r2SCAN+rVV10 run on HfNH in No. 166 finished: E_form = -1.30 eV atom⁻¹
perturbation theory (r2SCAN) run on Ge2Te3 in No. 1 finished: electronic contribution to the dielectric constant as entered in AMSET = 8.5
HSE06 run on KInAs4 in No. 43 finished: calculated VBM–CBM gap = 0.83 eV
r²SCAN run on K9Na3HgBe5F24 in No. 146 finished: volume = 14.5 Å^3/atom
r²SCAN run on Ti4GeN3(10-12) slab in No. 194 finished: electron work function = 3.31 eV
AMSET without the carriers' screening of phonons (r2SCAN's bands fitted to HSE06's, with spin-orbit coupling) run on Tl2SiTe3 in No. 14, temperature: 600, bands: hse06, carriers: electrons, doping: 19 finished: thermoelectric power from AMSET for 10¹⁹ electrons/cm³ at 600 K = -378 μV K⁻¹, n-type PF_max at 600 K calculated with AMSET = 7.2 μW/(cm K²), n-type PF_max at 600 K (AMSET, best axis) = 8.4 μW/(cm K²), n-type power factor anisotropy at 600 K (AMSET, best-axis peak over worst-axis value at the same doping) = 1.4, zT_max (n-type, 600 K, assumed κ_lat) = 0.35
HSE06 with spin-orbit coupling where it matters, over all directions run on chalcopyrite BeSiAs2 in No. 122 finished: me* = 0.36 m₀
HSE06 run on ZnBeSe2 in No. 122 finished: E_form = -0.89 eV atom⁻¹
r²SCAN run on V3MoN4 in P63/mmc finished: net spin moment = 0.00 μB per atom
r²SCAN run on ScFeC2 in No. 129 finished: largest atomic magnetic moment = 2.14 μB, spontaneous magnetization = 0.00 T, modulus of the electron spin polarization P(EF) = 0.00 %, energy gain of the FM state over the most stable alternative spin configuration = -73 meV per magnetic atom
r2SCAN+U run on delafossite silver ferrite in No. 166 finished: bulk elastic modulus = 149 GPa
r²SCAN run on Li2In3Sn3 in Imm2, (132) surface finished: surface formation energy = 0.60 J m-2
r2SCAN, of the electrons alone, at long wavelengths run on Na5Ba4SrMg5Ga5Se20 in No. 1 finished: birefringence = 0.065, refractive index (RI) = 2.228
HSE06 run on ZnBeSi2N4 in No. 7 finished: volume = 9.3 Å^3/atom
r2SCAN+rVV10 with the gap of HSE06, with independent particles run on Hg3Mo8Se16 in No. 160 finished: n_max at 1550 nm = 3.87
Boltzmann equation in PET-MAD, on a structure that the potential relaxed and DFT didn't run on LiGaGe2Si5As2 in No. 156, temperature: 300 finished: average phonon broadening relative to mode frequency at 300 K from the BTE with a machine-learning force field = 0.56 %, coherence (tunnelling) conductivity normalised to total κL at 300 K (BTE, MLIP force constants) = 0.72 %, relative contribution of four-phonon processes to the scattering of heat-carrying modes at 300 K, from the Boltzmann transport equation with a machine-learned potential = 7.9 %, phonon mean free path at 50% cumulative lattice thermal conductivity at 300 K (BTE, machine-learning potential) = 90.0 nm
r²SCAN run on Ba4NiP2(100) slab in No. 122, spin-unpolarized finished: VBM depth below vacuum = 2.66 eV
r2SCAN+U run on CuPt2RhO6 in No. 12 finished: E_form = -0.70 eV atom⁻¹
r2SCAN, quasi-harmonic to first order run on ScIr(BO3)2 in No. 148 finished: direction-averaged linear expansion coefficient αL(300 K) computed with the r2SCAN functional = 3.9 ppm/°C, mean linear CTE (300–1000 K, r2SCAN) = 5.3 ppm/°C, r2SCAN Grüneisen parameter γ at 300 K = 0.84, isochoric temperature derivative of pressure at 300 K from r2SCAN = 2.20 MPa/K
r²SCAN run on hexagonal Mn3Sn in P63/mmc finished: bulk elastic modulus = 76 GPa; vs experiment: bulk modulus 64.5 GPa (hexagonal kagome, antiferromagnetic, single crystal, 300 K, resonant ultrasound spectroscopy)
PBEsol run on Lu2SnC in No. 166 finished: theoretical density = 10.00 g/cm^3, formation energy with respect to competing phases = 7 meV atom⁻¹, DOS(EF) = 0.34 per eV per atom
time-dependent r2SCAN run on WReIrB6 in No. 40 finished: main EELS peak energy (TDDFT) = 26.9 eV
r2SCAN+rVV10 run on ZnN2O2F4 in Pmmn, (011) surface finished: surface formation energy = 0.35 J m-2
strained cells' stresses (r2SCAN) run on YScTe2Se2 in P-1, temperature: 600, bands: hse06, carriers: electrons, doping: 19 finished: longitudinal modulus M passed to AMSET = 77 GPa
r2SCAN with the gap of HSE06, with independent particles run on SrPbTi2O6 in No. 225 finished: film extinction coefficient at 248 nm = 1.04, n_film(248 nm) = 3.31
r²SCAN run on CaZn2Ge2 in No. 139 finished: volume = 19.2 Å^3/atom; vs experiment: volume 19.23 Å³/atom (diffraction)
r²SCAN run on BeGa2O4(101) slab in No. 122 (remark: may be polar) finished: surface formation energy = 2.22 J m-2
r2SCAN+rVV10 run on ZnAlSbTe in Pmm2 finished: theoretical density = 4.94 g/cm^3, formation energy with respect to competing phases = 45 meV atom⁻¹, energy of cohesion = 3.02 eV atom⁻¹
HSE06, of the electrons alone, at long wavelengths run on anatase (titanium dioxide) finished: birefringence = 0.060, refractive index (RI) = 2.300; vs experiment: size of the birefringence 0.0732 (anatase, at 589 nm, 298 K), refractive index 2.554 (anatase, at 589 nm)
r2SCANh run on LiTaSF4 in P4/nmm finished: calculated smallest valence-to-conduction band separation at the same k-point = 5.14 eV, calculated E_gap with SO coupling = 4.73 eV, theoretical density = 4.15 g/cm^3, formation energy with respect to competing phases = 46 meV atom⁻¹
r2SCAN, from the Fermi surface run on LaSb2Te5 in P4/nmm finished: average plasma frequency = 6.75 eV
HSE06 run on scandium pyrogermanate in No. 227 finished: calculated VBM–CBM gap = 5.63 eV